First-principles data

PBEsol predicts that RbOs2O6 in Fd-3m (+3% uniaxial strain along [001], other dimensions held) has a mean distance to the closest neighbouring atom of 2.059 angstrom, a shortest Os–neighbor distance in the first coordination shell of 1.911 angstrom and a distance from Os to its farthest first-shell neighbor of 1.932 angstrom.
PET-OMat-S+D3(BJ) (machine-learned potential) gives HfSnO4 in #123 a volume per atom of 11.0 Å³/atom.
HSE06@PBE gives ordered Si1.5Ge1.5N4 in #146 a theoretical lowest direct bandgap of 4.705 eV.
MACE-MPA-0+D3(BJ) (machine-learned potential) predicts that NaNbS3 in #161 (remark: without LO-TO splitting) has an ω_max(Γ) of 445 1/cm.
rSCAN gives GdAu2 in #191 (at a pressure of 3 GPa) a volume per atom of 21.3 Å³/atom.
PBE+U gives Li3Fe4CoO8 in #2 a unit-cell edge length a of 5.955 angstrom, a b lattice parameter of 5.966 angstrom and a lattice parameter c of 5.989 angstrom.
PBE gives rock-salt HfN in #225 (remark: without LO-TO splitting) an ω_max(Γ) of 485 1/cm.
PBEsol predicts that hcp Ag (relaxed from hcp) has a N(E) within ~0.2 eV of EF of 0.290 states/eV per atom, an average band velocity magnitude at EF of 12.89 10⁵ m/s, an isotropic shear modulus μ (Hill approximation) of 35.43 GPa, a VRH Young's modulus of 96.53 GPa, a ΔE vs. FCC of 4.09 meV atom⁻¹ and a Voigt-Reuss-Hill Poisson ratio ν_VRH of 0.362. As measured, Ag (Fm-3m) has a Young's modulus of 78 GPa (approximate) and a Poisson's ratio of 0.38 (298 K). As measured, Ag (fcc, Fm-3m) has a shear modulus of 28 GPa.
PBE+D3(BJ) predicts that Al4NPAs2 in #25 has a volume per atom of 19.9 Å³/atom.
LDA gives Zr3TiO6Se2 in #6 a mh* (harmonic average over directions) of 0.533 m0.
LDA gives YInF6 in #123 (under biaxial strain of +1.5% in the (110) plane) (remark: doubtful) a mh* (harmonic average over directions) of 3.214 m0.
r2SCAN gives KSn2Cl5 in I4/mcm (at 2 GPa) a mh* (harmonic average over directions) of 1.124 m0.
PBE+D3(BJ) predicts that 1T-TiTe2 in P-3m1 (+2.4% uniaxial strain along [1-100], other dimensions held) has a N(E) within ~0.2 eV of EF of 0.476 states/eV per atom, an average band velocity magnitude at EF of 4.339 10⁵ m/s, a strain-induced change in total energy of 3.799 meV atom⁻¹ and a σ_uniaxial (tensile > 0) of 2.057 GPa.
PBE+U predicts that Sr5Fe2CrO10 in Fmm2 has an enthalpy of formation of -2.62 eV/atom.
r2SCAN+rVV10 gives CuSn2ZnO4 in P4mm (at 2 GPa) a unit-cell edge length a of 3.785 angstrom, a lattice parameter c of 7.571 angstrom, a mass per unit volume of 6.590 g/cm^3, a mean distance to the closest neighbouring atom of 2.024 angstrom, a shortest O–neighbor distance in the first coordination shell of 1.923 angstrom and a distance from O to its farthest first-shell neighbor of 2.174 angstrom.
r2SCANh predicts that ordered Hf0.5Ti0.5O2 in #14 (under uniaxial strain of -2% in the [100] direction) has a theoretical bandgap of 3.50 eV. Experiment gives Hf0.5Ti0.5O2 (orthorhombic, Pbcn) an optical gap of 3.42 eV (film, annealed, indirect allowed transition, XPS Hf:Ti 0.38:0.62, optical absorption).
MACE-MPA-0 (machine-learned potential) gives InB2AlN4 in #156 a bulk modulus K of 213 GPa.
r2SCAN predicts that Rb2FBr in #127 (under uniaxial strain of -1% in the [100] direction) has a me* of 0.42 m0.
PBEsol predicts that In2GaAlO6 in #146 (under biaxial strain of +1.5% in the (11-20) plane, other dimensions fixed) has a mean distance to the closest neighbouring atom of 1.994 angstrom, a shortest Al–neighbor distance in the first coordination shell of 1.941 angstrom and a distance from Al to its farthest first-shell neighbor of 1.991 angstrom.
LDA predicts that Pb5C4Ge in R3m (at 1.5 GPa) has a N(E) within ~0.2 eV of EF of 0.190 states/eV per atom.
RPBE gives BiFeS3 in #160 a net magnetic moment μ of 0.54 μB/atom.
MEAM (force field) predicts that MnFeCo2Ni4 in #25 has a volume per atom of 11.3 Å³/atom.
MACE-MPA-0 (machine-learned potential) predicts that Pr in #225 has a volume per atom of 36.3 Å³/atom. Measurements on Pr (P63/mmc) find a volume of 34.56 Å³/atom (diffraction).
PBEsol gives Pb2RuSnO6 in P4/mmm (at 15 GPa) a N(E) within ~0.2 eV of EF of 0.407 states/eV per atom, a spin polarization near EF of 5.89 % and a largest atomic spin magnetic moment of 0.185 μB.
r2SCAN predicts that Si2GeO6 in C2 (+2.4% biaxial strain in the (001) plane, other dimensions held) has a me* of 0.53 m0.
vdW-DF gives Li2VNbO6 in #225 (remark: doubtful) a me* of 0.40 m0.
LDA gives Ba2TiTaO6 in #123 a N(E) within ~0.2 eV of EF of 0.226 states/eV per atom.
PBE gives GeBiInTe4 in #119 an enthalpy of formation of -0.08 eV/atom.
PET-OMat-S (machine-learned potential) predicts that AlNbC2 in #156 (remark: without LO-TO splitting) has an ω_max(Γ) of 730 1/cm.
PBE+D3(BJ) gives HgS in #152 (remark: doubtful: it includes the strain energy of another functional's geometry) an enthalpy of formation of -0.16 eV/atom. In the lab, it shows a formation enthalpy of -58.2 kJ/mol (α (cinnabar), 298 K).
rev-vdW-DF2 gives Al2CTe in R3m (+1.5% shear strain between [1-100] and [0001]) (remark: doubtful: so small a gap may close between the k-points) a theoretical bandgap of 0.07 eV.
PBEsol gives FeCO3 in #167 (at a pressure of 5 GPa) a N(E) within ~0.2 eV of EF of 0.878 states/eV per atom, a spin polarization near EF of -100 % and a largest atomic spin magnetic moment of 3.576 μB. Experiment gives FeCO3 (calcite type, R-3c) at ambient pressure an ordered moment of 5 μB (for Fe, neutron diffraction).